DFT results

At the PBEsol0 level, zinc-blende BN (at 3 GPa) shows a calculated min. direct gap of 11.27 eV. When BN (hexagonal (layered), P63/mmc) is measured, the smallest direct gap is 6.42 eV (film, 300 K, photocurrent excitation spectroscopy).